| Crystal | Space group | System | Theory | Result | measured |
|---|---|---|---|---|---|
| Ga3 Pt2 | P-3m1, no. 164 | - | DFT-PBE | E_f -0.59 eV atom⁻¹ | - |
| MgGeO3 ilmenite | - | - | BLYP | hole effective mass mh* harmonically averaged over directions 1.974 m_0 | - |
| rock-salt BP | - | - | MS2 | cell volume per atom 9.8 Å³/atom | BP (F-43m): volume 11.68 Å³/atom (diffraction) |
| antifluorite Li2Se | - | +1% equibiaxial strain in (001) | DFT-PBEsol | calculated band-gap energy 2.75 eV | - |
| LaI3 | P63/m | - | DFT-PBE | VRH shear modulus G 7.14 GPa; Young's modulus (Voigt–Reuss–Hill average) 18.29 GPa; elastic constant C11 16.68 GPa; elastic constant C12 8.58 GPa; elastic constant C13 19.68 GPa | - |
| Ir | - | (001) biaxial strain, ε∥ = +3%, ε⊥ = 0 | DFT (LDA) | (ρλ)_ab 3.690 10⁻¹⁶ Ω m²; ρ × λ parallel to the c axis 3.942 10⁻¹⁶ Ω m²; strain-induced change in total energy 65.90 meV atom⁻¹; mean in-plane stress σ∥ (positive = tensile) 23.57 GPa | - |
| Nb2Si | P-3m1 | - | DFT-r2SCAN | Debye temperature (elastic) 335.9 K | - |
| rock-salt PbTe | Fm-3m, no. 225 | - | DFT-PBEsol | cell parameter a 6.442 angstrom; density 8.317 g cm⁻³; mean distance to the closest neighbouring atom 3.221 angstrom | a = 6.462 Å (rock salt, 300 K, synchrotron powder XRD), density 8.16 g/cm³ (300 K) |